* tetragonal Cu₂MnSiSe₄ (space group I4̄2m, no. 121): DFT (PBEsol) calculated gap between filled and empty levels 0.128 eV, calculated widest gap near the Fermi level 0.347 eV
* trigonal CoPdSb₂ (space group P3̄m1, no. 164): r2SCAN meta-GGA formation energy -0.22 eV/atom
* TiCu8 (space group I4/mmm): r2SCAN meta-GGA lattice constant a 7.758 Å, lattice constant c 3.601 Å, density 8.524 g/cm³, mean distance to the nearest neighbour 2.540 Å, mean distance from Cu to its 12 nearest neighbours 2.570 Å
* hexagonal Co₂AsTe₂ (space group P6₃/mmc, no. 194), free-standing 2D crystal, 2-layer: HSE06+D3(BJ) (remark: doubtful) work function 5.03 eV
* monoclinic Sr₅SnSe₆ (space group C2/m, no. 12): SevenNet-0 (machine-learned potential) bulk modulus 41 GPa
* rhombohedral YCo₂Zn (space group R3m, no. 160): PBEsol+SOC magnetic moment 0.52 μB/atom
* monoclinic Y₂ScIn₃Se₆ (space group C2/m, no. 12), Cd dopant on an In site (CdIn) (site 2 of 2), site fraction 1/12: DFT (PBEsol) (remark: doubtful: the moment doesn't fit the electron count, so bands are partly filled on this k-mesh) net spin moment of the cell 0.746 μB, largest spin moment on one atom 0.230 μB
* monoclinic Sc₆InGaAl₄N₁₂ (space group Cm, no. 8): r2SCAN meta-GGA hole mass (harmonic mean over directions) 0.979 m_e, energy of mixing from Sc3GaAl2N6 and Sc3InAl2N6 in the P3m1 structure -3.302 meV/atom
* monoclinic Zn₆STe₅ (space group Pm, no. 6), Hg dopant on a Zn site (HgZn) (site 5 of 6), site fraction 1/12: HSE06 hybrid DFT calculated widest gap near the Fermi level 1.534 eV, calculated gap between filled and empty levels 1.534 eV
* orthorhombic Pt₂Al (space group Pnma, no. 62): PET-OMat-S (machine-learned potential) shear modulus (Hill average) 67.66 GPa, Young's modulus (Hill average) 182.4 GPa, Poisson's ratio (Hill average) 0.348, longitudinal speed of sound in a polycrystal 4.327 km/s, transverse speed of sound in a polycrystal 2.091 km/s, elastic Debye temperature 284.2 K
* Ga4NAs2Sb (space group I-4), O substituting for N, 1 in 4: HSE06 hybrid DFT calculated gap between filled and empty levels 0.000 eV
* MnPt5As (space group P4/mmm): HSE06 hybrid DFT magnetic moment 0.70 μB/atom [measured: saturation moment per atom 0.5059 μB (tetragonal MgPt5As-type, powder, 1.8 K, field-dependent magnetisation)]
* (100)-oriented tetragonal PtCu₃ surface (space group I4/mmm, no. 139), 3.7 Å slab: r2SCAN meta-GGA (remark: doubtful) density of states within about 0.2 eV of the Fermi level 0.463 states/eV per atom
* (001)-oriented tetragonal La₅RuTe₄ surface (space group I4/m, no. 87), 9.6 Å slab: vdW-DF3-opt2 calculated band gap 0.00 eV
* tetragonal Ta₄C₅ (space group I4/m, no. 87): r2SCAN meta-GGA formation energy -0.27 eV/atom
* (110)-oriented tetragonal Ag₃Cu₂ surface (space group P4mm, no. 99), 8.1 Å slab: HSE06 hybrid DFT work function 4.23 eV